Calculated properties

DFT (PBEsol) gives MoTiSi4 (P21/m) an atomic volume of 14.0 Å³/atom.
PET-OMat-S (machine-learned potential) predicts that AlGaInN3 (Cm) (-1% biaxial strain in the (001) plane) has an atomic volume of 12.5 Å³/atom.
As measured, unstrained SnCs2I6 (Fm-3m) has a volume of 43.67 Å³/atom (293 K, diffraction). PET-OMat-S (machine-learned potential) predicts that SnCs2I6 double perovskite (-0.75% uniaxial strain along [111]) has an atomic volume of 48.6 Å³/atom.
In the lab, MgGeO3 (C2/c) shows a volume of 10.88 Å³/atom (293 K, diffraction). rigid-ion Morse (force field) predicts that clinopyroxene MgGeO3 (C2/c) has an atomic volume of 11.6 Å³/atom.
GFN1-xTB (tight binding) predicts that ordered Sn0.25Ge0.375Si0.375 (P3m1) (at 8 GPa) has an atomic volume of 22.9 Å³/atom.
DFT (PBEsol) predicts that Al4NiIr2Mn (Cmmm) has an atomic volume of 12.8 Å³/atom.
DFT (PBE) gives Hf5C5O2 (C2/m) an atomic volume of 12.2 Å³/atom.
DFT (PBEsol) gives Si2TaGeO8 (Pmm2) an atomic volume of 10.9 Å³/atom.
DFT (r2SCAN) predicts that SnHfCa2O6 (Fm-3m) (at 4.5 GPa) has an atomic volume of 12.9 Å³/atom.
Experiment gives unstrained AlScO3 (Pnma) a volume of 9.30 Å³/atom (293 K, diffraction). DFT (r2SCAN) gives AlScO3 (Cm) (-0.8% uniaxial strain along [100]) an atomic volume of 10.7 Å³/atom.
In experiments on unstrained BN (F-43m), the volume is 5.91 Å³/atom (diffraction). DFT (LDA) gives wurtzite BN (+1.2% uniaxial strain along [1-100]) an atomic volume of 5.9 Å³/atom.
When Au (Fm-3m) is measured, the volume is 16.88 Å³/atom (293 K, diffraction). DFT (PBEsol) gives Au an atomic volume of 17.0 Å³/atom.
GFN1-xTB (tight binding) predicts that SnSi5Ge6 (Cm) (+2.4% uniaxial strain along [100]) has an atomic volume of 24.1 Å³/atom.
In the lab, GaAs (F-43m) shows a volume of 22.59 Å³/atom (diffraction). DFT (PBE) predicts that 2H-GaAs has an atomic volume of 23.7 Å³/atom.
PET-OMat-S (machine-learned potential) gives Hf2ZrSiO8 (Cm) (at 2.5 GPa) an atomic volume of 12.4 Å³/atom.
SevenNet-0 (machine-learned potential) predicts that Al4CuRh (Cmmm) (at 15 GPa) has an atomic volume of 14.8 Å³/atom.